Simulation summary

formula & symmetry & system & expt. & theory & result \\
\hline
B2 MnZn & - & Cu$_{Zn}$ center, 1 out of 16 & - & PBE & length of lattice vector a 3.015 Å; mean dopant-site bond length (CN = 8) 2.591 Å; ΔV/V (per-atom volumes) -0.533 % \\
C40 TaGe$_2$ & - & - & a = 4.95, c = 6.74 Å (hexagonal), density = 11.28 g/cm³ (CrSi2 type, pycnometric) & PBE & length of lattice vector a 5.003 Å; lattice constant c 6.808 Å; mass density 11.01 g/cm3; average nearest-neighbour interatomic distance 2.685 Å; average distance d$_{avg}$ from Ta to the 10 nearest atoms 2.811 Å \\
ordered LiCl$_{0.6}$Br$_{0.4}$ & R-3m & - & - & LDA & length of lattice vector a 3.617 Å; lattice constant c 44.20 Å; mass density 2.992 g/cm3; average nearest-neighbour interatomic distance 2.537 Å; shortest nearest-neighbor distance 2.516 Å \\
SrMg$_4$Ti & P-6m2 & - & - & LDA & length of lattice vector a 5.852 Å; lattice constant c 10.24 Å \\
ordered W$_{0.5}$Mo$_{0.5}$O$_2$ & P-6m2 & Sb$_{W}$ center, 1 out of 4 & - & PBE+D3(BJ) & length of lattice vector a 2.871 Å; lattice constant c 9.959 Å; mean dopant-site bond length (CN = 6) 2.200 Å; ΔV/V (per-atom volumes) 3.018 % \\
TaNb$_2$WO$_8$ & Cmm2 & - & - & PBEsol & length of lattice vector a 6.944 Å; unit cell dimension b 6.974 Å; lattice constant c 5.707 Å; mass density 8.153 g/cm3; average nearest-neighbour interatomic distance 2.001 Å; shortest nearest-neighbor distance 1.960 Å \\
ordered Sc$_{0.25}$Al$_{0.75}$N & Pm-3m & - & - & PBE & length of lattice vector a 4.219 Å \\
NiAsSe & P2$_1$3 & - & a = 5.847 Å (diffraction) & PBE & length of lattice vector a 5.879 Å \\
TiWN & P3m1 & - & - & PBEsol & length of lattice vector a 2.979 Å; lattice constant c 4.654 Å \\
AlInO$_3$ & R3c & W$_{In}$ center, 1 out of 8 & - & PBEsol & length of lattice vector a 5.148 Å; lattice constant c 13.33 Å; mean dopant-site bond length (CN = 6) 2.101 Å; ΔV/V (per-atom volumes) 0.229 % \\
ordered PbS$_{0.5}$Se$_{0.5}$ & C2/m & - & - & LDA & length of lattice vector a 13.93 Å; unit cell dimension b 4.199 Å; lattice constant c 7.269 Å; mass density 8.334 g/cm3; average nearest-neighbour interatomic distance 2.949 Å; cell angle beta (conventional cell) 99.98 degrees \\
WZ InP & - & Si$_{In}$ center, 1 out of 18 & - & LDA & length of lattice vector a 4.113 Å; lattice constant c 6.702 Å; mean dopant-site bond length (CN = 4) 2.294 Å; ΔV/V (per-atom volumes) -0.996 % \\
SrIn$_2$P$_2$ & P6$_3$/mmc & - & a = 4.095, c = 17.812 Å (90 K, diffraction) & PBEsol & length of lattice vector a 4.093 Å; lattice constant c 17.74 Å; mass density 4.893 g/cm3; average nearest-neighbour interatomic distance 2.705 Å; shortest nearest-neighbor distance 2.620 Å \\
hexagonal CrSi$_2$ & - & Sn$_{Si}$ center, 1 out of 18 & - & r2SCAN & length of lattice vector a 4.418 Å; lattice constant c 6.383 Å; mean dopant-site bond length (CN = 10) 2.605 Å; ΔV/V (per-atom volumes) 3.422 % \\
CoAuInBi & Pmn2$_1$ & - & - & PBEsol & length of lattice vector a 3.370 Å; unit cell dimension b 7.043 Å; lattice constant c 6.709 Å; mass density 12.09 g/cm3; average nearest-neighbour interatomic distance 2.638 Å; shortest nearest-neighbor distance 2.589 Å \\
NbCoCu & Imma & Mn$_{Nb}$ center, dopant: Mn, 12.5% & - & PBEsol & length of lattice vector a 4.675 Å; unit cell dimension b 4.818 Å; lattice constant c 6.722 Å; mean dopant-site bond length (CN = 16) 2.791 Å; ΔV/V (per-atom volumes) -1.063 % \\
CSi$_3$ & P-4m2 & - & - & LDA & length of lattice vector a 3.384 Å; lattice constant c 4.985 Å; mass density 2.801 g/cm3; average nearest-neighbour interatomic distance 2.036 Å; average distance d$_{avg}$ from C to the 4 nearest atoms 1.962 Å \\
3R graphite (C) & - & - & a = 2.46, c = 10.03 Å (graphite 3R); C (phase not stated): density = 3.52 g/cm³ (denser of two forms listed) & rVV10 & length of lattice vector a 2.470 Å; lattice constant c 10.12 Å; mass density 2.237 g/cm3; average nearest-neighbour interatomic distance 1.426 Å; average interlayer distance d 3.374 Å \\
Sc$_5$InN$_6$ & Cmmm & C$_{N}$ center (site 3 of 4), 1 out of 12 & - & PBE & length of lattice vector a 4.563 Å; unit cell dimension b 13.78 Å; lattice constant c 4.544 Å; mean dopant-site bond length (CN = 6) 2.288 Å; ΔV/V (per-atom volumes) 0.890 % \\
Li$_2$AgF$_4$ & C2/c & Mg$_{Li}$ center (site 1 of 2), dopant: Mg, 12.5% & - & PBE & length of lattice vector a 11.40 Å; unit cell dimension b 5.993 Å; lattice constant c 5.108 Å; mean dopant-site bond length (CN = 6) 2.004 Å; ΔV/V (per-atom volumes) 2.292 % \\
ZrVWC$_2$ & R3m & - & - & PBEsol & length of lattice vector a 3.092 Å; lattice constant c 21.73 Å; mass density 9.690 g/cm3; average nearest-neighbour interatomic distance 2.124 Å; shortest nearest-neighbor distance 2.080 Å \\
RbAu & Pm-3m & Pt$_{Au}$ center, dopant: Pt, 6.25% & - & PBEsol & length of lattice vector a 4.014 Å; mean dopant-site bond length (CN = 8) 3.411 Å; ΔV/V (per-atom volumes) -1.146 % \\
wurtzite AlP & - & S$_{P}$ center, dopant: S, 5.56% & - & PBE & length of lattice vector a 3.900 Å; lattice constant c 6.320 Å; mean dopant-site bond length (CN = 4) 2.447 Å; ΔV/V (per-atom volumes) -0.208 % \\
ordered GaP$_{0.75}$As$_{0.25}$ & R3m & Sn$_{P}$ center (site 1 of 3), 1 out of 12 & - & PBEsol & length of lattice vector a 3.904 Å; lattice constant c 38.56 Å; mean dopant-site bond length (CN = 4) 2.549 Å; ΔV/V (per-atom volumes) 2.355 % \\